DFT results

Q: What does r2SCAN+D3(BJ) give for orthorhombic CuC4N3 (Ima2) (remark: doubtful: it relaxed to a cell whose proportions differ from the given one's by over 8%)?
A: The computed electronic band gap is 2.8 eV.

Q: What does DFT (PBEsol) give for cubic Mg-Hf-Ir compound MgHfIr2 (Fm-3m)?
A: The formation enthalpy is -0.8 eV per atom.

Q: What does r2SCAN meta-GGA give for a neutral Si interstitial in Na4BeAlSi4O12Cl (I-4) (46-atom cell, from the pure elements)?
A: The energy of formation is 4.2 eV.

Q: What does r2SCAN+D3(BJ) give for rhombohedral Zr5P2S4 (R-3m)?
A: The DOS near EF (about ±0.4 eV) is 0.348 states/eV per atom.

Task: estimate the HSE06 hybrid DFT result for a Vac_As^0 center (site 2 of 3) in rhombohedral GaAl5PAs5 (R3) (24-site supercell, all Δμ = 0 relative to the elemental phases) (remark: doubtful: it includes the strain energy of another functional's geometry).
Answer: energy of formation 4.3 eV

Q: What does r2SCAN meta-GGA give for a Sb_Te center (site 5 of 5) in trigonal Sn4Ge2STe5 (P3m1) (substituted fraction x = 1/20) (remark: doubtful: the cells may differ in a second way, such as a distortion that only some of them made, so their differences needn't come from the stated change)?
A: The computed largest Eg near the Fermi energy is 0.474 eV.

Task: estimate the DD-r2SCANH result for an Er_La center in delafossite LaCuO2 (R-3m) (substituted fraction x = 1/13) (remark: doubtful: the step to a band edge, which was taken from another method's bands, may not hold here).
Answer: computed largest Eg near the Fermi energy 4.828 eV and computed highest occupied to lowest unoccupied eigenvalue gap 4.828 eV

Task: estimate the SevenNet-0 (machine-learned potential) result for the (010) surface plane of monoclinic manganese aluminum silicide (Mn2Al3Si2) (Cm) (slab thickness = 7.5 Å).
Answer: E_surf 1.4 J/m2

Task: estimate the rev-vdW-DF2 result for monoclinic As4O2SeS3 (Cm).
Answer: average electron effective mass 0.49 m₀

Q: What does r2SCAN meta-GGA give for the (110) surface plane of tetragonal Co-Ni-Cu compound CoNi2Cu (P4/mmm) (slab thickness = 3.5 Å)?
A: The DOS near EF (about ±0.2 eV) is 1.016 states/eV per atom, the spin polarization P close to the Fermi level is -71.17 % and the highest spin magnetic moment among all atomic sites is 2.097 μ_B.

Task: estimate the r2SCANh result for a Cs_Ba center (site 2 of 2) in rhombohedral barium tungsten oxide (Ba3W2O9) (R-3m) (substituted fraction x = 1/6).
Answer: computed largest Eg near the Fermi energy 3.376 eV, computed highest occupied to lowest unoccupied eigenvalue gap 0.000 eV, M_tot per cell 1 μ_B and highest spin magnetic moment among all atomic sites 0.292 μ_B

Q: What does r2SCAN+SOC give for a Ge_Ga center in orthorhombic GaBP2 (Pmc21) (substituted fraction x = 1/8)?
A: The computed highest occupied to lowest unoccupied eigenvalue gap is 0.000 eV.

Task: estimate the DFT (PBEsol) result for Cu substituting for Ni (site 3 of 4) in MnFe2Ni3 (P4/mmm) (16.7% Cu).
Answer: DOS near EF (about ±0.4 eV) 1.045 states/eV per atom, spin polarization P close to the Fermi level 0.55 %, M_tot per cell 15.45 μ_B and highest spin magnetic moment among all atomic sites 2.540 μ_B

Q: What does r2SCAN meta-GGA give for trigonal Sr-Mg-Zn compound Sr2Mg6Zn3 (P31m)?
A: The DOS near EF (about ±0.4 eV) is 0.580 states/eV per atom.

Task: estimate the DFT-LDA result for a N_O center (next to 1 Cd, 3 Na and 2 Sn) in monoclinic sodium cadmium tin oxide (Na2CdSnO4) (P2/m) (substituted fraction x = 1/16).
Answer: M_tot per cell 1 μ_B and highest spin magnetic moment among all atomic sites 0.676 μ_B

Q: What does DFT-LDA give for a Mn_Mg center (13-fold site) in hexagonal Mg-Y-Ag compound Mg6YAg4 (P-6m2) (substituted fraction x = 1/18)?
A: The DOS near EF (about ±0.4 eV) is 0.479 states/eV per atom, the spin polarization P close to the Fermi level is -10.14 %, the M_tot per cell is 4.077 μ_B and the highest spin magnetic moment among all atomic sites is 4.000 μ_B.

Task: estimate the PET-OMat-S (machine-learned potential) result for Sc6MnAs2 (P-62m).
Answer: lowest ω_opt(Γ) (< 0 if imaginary) 116.3 cm-1

Q: What does optB88-vdW give for a Vac_Bi^0 center in orthorhombic Sr2ZnAsBi (Cmc21) (30-site supercell, all Δμ = 0 relative to the elemental phases) (remark: doubtful: it includes the strain energy of another functional's geometry)?
A: The energy of formation is 2.3 eV.

Task: estimate the vdW-DF result for an In_Zn center in rhombohedral calcium zinc manganese oxide (Ca3ZnMnO6) (R-3c) (substituted fraction x = 1/4) (remark: not the ground state).
Answer: M_tot per cell 11 μ_B and highest spin magnetic moment among all atomic sites 2.467 μ_B

Q: What does SCC-DFTB (tight binding) give for 2H-Ag?
A: The atomic volume is 19 A^3/atom.
Experimentally, it has a volume of 17.81 Å³/atom (diffraction).

Q: What does DFT (PBEsol) give for hexagonal potassium strontium antimonide (KSrSb) (P63/mmc)?
A: The atomic volume is 34 A^3/atom.

Q: What does r2SCAN+rVV10 give for a Cu_Ni center in O1-NiO2 (substituted fraction x = 1/9)?
A: The computed highest occupied to lowest unoccupied eigenvalue gap is 0.000 eV.

Q: What does HSE12 give for a Vac_Se^0 center (site 3 of 3) in trigonal Na2Nb2Se3S (P3m1) (cell size N_atoms = 32)?
A: The computed largest Eg near the Fermi energy is 0.982 eV and the computed highest occupied to lowest unoccupied eigenvalue gap is 0.982 eV.

Q: What does DFT (PBEsol) give for a Vac_N^0 center in tetragonal AcZn2PN4 (I-42m) (cell size N_atoms = 32) (remark: doubtful: the moment doesn't fit the electron count, so bands are partly filled on this k-mesh)?
A: The computed largest Eg near the Fermi energy is 1.391 eV and the computed highest occupied to lowest unoccupied eigenvalue gap is 0.000 eV.